{"compound": "tetragonal Ge1 Hg1 Na2 S4", "space_group": "I-42m", "method": "r2SCAN", "incompressibility [GPa]": 39}
{"compound": "tetragonal Mg3Sb2 (trimagnesium diantimonide)", "space_group": "I-42d", "method": "r2SCAN", "incompressibility [GPa]": 40, "expt.": "Mg3Sb2 (P-3m1): bulk modulus 36.4 GPa (resonant ultrasound spectroscopy)"}
{"compound": "Al2WSiON4", "space_group": "P3m1", "method": "r2SCAN+rVV10", "incompressibility [GPa]": 138}
{"compound": "triclinic ordered Hf0.875Ti0.125O2", "space_group": "P1", "method": "r2SCAN", "incompressibility [GPa]": 159}
{"compound": "orthorhombic Sc2O3 (scandium(III) oxide)", "space_group": "Pna21", "method": "r2SCAN", "incompressibility [GPa]": 160, "expt.": "Sc2O3 (Ia-3): bulk modulus 154 GPa"}
{"compound": "triclinic Bi7 O16 Ta1", "space_group": "P-1", "method": "r2SCAN", "incompressibility [GPa]": 62}
{"compound": "AgCuRh2O4", "space_group": "P-6m2", "method": "r2SCAN+U", "incompressibility [GPa]": 171}
{"compound": "monoclinic Ir1 Se5 Tb6", "space_group": "C2/m", "method": "r2SCAN", "incompressibility [GPa]": 66}
{"compound": "tetragonal Ge4 Ir4 Nb1 Ta2 V1", "space_group": "I-42m", "method": "r2SCAN", "incompressibility [GPa]": 209}
{"compound": "orthorhombic Os1 Re1 Ru1", "space_group": "Ama2", "method": "r2SCAN", "incompressibility [GPa]": 390}
{"compound": "HgZnSiSe4", "space_group": "I-4", "method": "r2SCAN+rVV10", "incompressibility [GPa]": 40}
{"compound": "Os2Si3", "space_group": "Pbcn", "method": "r2SCAN", "incompressibility [GPa]": 242}
{"compound": "hexagonal Mo1 S3 Se3 Sn1 Ta2", "space_group": "P63", "method": "r2SCAN", "incompressibility [GPa]": 50}
{"compound": "orthorhombic Ga2 N4 Sn1 Zn1", "space_group": "Pmn21", "method": "r2SCAN", "incompressibility [GPa]": 173}
{"compound": "ScBr3", "space_group": "R-3c", "method": "r2SCAN", "incompressibility [GPa]": 24}
{"compound": "orthorhombic perovskite thallium calcium chloride", "method": "r2SCAN+rVV10", "incompressibility [GPa]": 26}